| crystal | space group | system | method | remark | electron affinity [eV] | experimental value |
|---|---|---|---|---|---|---|
| MgO | Fm-3m | (110) surface, 10.4 Å film | RPBE+D3 | - | 2.4 | MgO (Fm-3m): electron affinity 1.2 eV |
| Cs2Se | Pnma | (001) surface, 21.4 Å film | r2SCAN | - | 0.8 | - |
| reidite (ZrSiO4) | I41/a | (001) surface, 13.1 Å film | HSE06@PBE | - | 2.4 | - |
| Ga2NAs | - | (11-20) film, about 7 Å thick (on the ordered crystal's own axes) | HSE06 | doubtful: this k-mesh is coarse for a metal | 4.0 | - |
| monoclinic PtPdSe4(010) | #14 | 5.9 Å thick film | HSE06@PBE | - | 4.2 | - |
| monoclinic ordered GaTe0.25Se0.75 | #10 | 2D sheet, thickness of 2 layers | PBE+D3(BJ) | - | 4.2 | - |
| marcasite-type FeP2(010) | - | 14.1 Å thick film | r²SCAN+rVV10 | doubtful | 5.2 | - |
| SnO | Pmn21 | sheet, 4 layers | optB88-vdW | - | 3.6 | SnO (P4/nmm): electron affinity 3.8 eV (printed film about 4 nm thick, UPS) |
| monoclinic ordered InSe0.75S0.25 | #12 | 2D sheet, thickness of 2 layers | PBE+D3(BJ) | - | 4.6 | - |
| CuPt-ordered In0.5Ga0.5Sb(11-20) | - | 6.8 Å thick film | PBE | - | 4.4 | - |
| B1 NaH(001) | - | 21.5 Å thick film | HSE06@PBE | - | 0.8 | - |
| trigonal ordered Cd0.5Zn0.5Se(11-20) | #156 | 6.2 Å thick film | PBEsol | - | 3.9 | - |
| rhombohedral BiNbC2 | #160 | 2D sheet, 1L nanosheet | PBE+D3(BJ) | doubtful | 4.9 | - |
| Cd4S3Se | P3m1 | (11-20) surface, 8.5 Å film | PBE | - | 4.3 | - |
| β-GaSe | - | 2D sheet, thickness of 3 layers | PBEsol | - | 4.2 | GaSe (phase not stated): electron affinity 3.35 eV |
| anatase TiO2 | I41/amd | (110) surface, 4.0 Å film | PBEsol | - | 4.2 | TiO2 (anatase, I41/amd): electron affinity 4.2 eV |
| InSb3Te6 | Pm | sheet, 1 layer | LDA | doubtful | 4.7 | - |
| monoclinic Ga2O3(100) | - | 11.9 Å thick film | HSE06@PBE | - | 4.4 | electron affinity 4 eV (single crystal, (100) face, photoemission spectroscopy) |
| Bi2Br3Cl3 | - | sheet | PBEsol | doubtful | 4.3 | - |
| β-InSe | P63/mmc | sheet, 2 layers | HSEsol | - | 4.4 | InSe (layered, R3m): electron affinity 4.45 eV (few layers) |
| monoclinic GeSi2N4(010) | #11 | 5.9 Å thick film | HSE06@PBE | - | 4.1 | - |
| ScAlN2 | P3m1 | (11-20) surface, 10.0 Å film | LDA | - | 2.4 | - |
| monoclinic Bi3SbTe6 | #6 | 2D sheet, 1L nanosheet | PBE+D3(BJ) | - | 4.3 | - |
| orthorhombic ordered In0.4Al0.6P(100) | #44 | 8.0 Å thick film | PBE | - | 4.1 | - |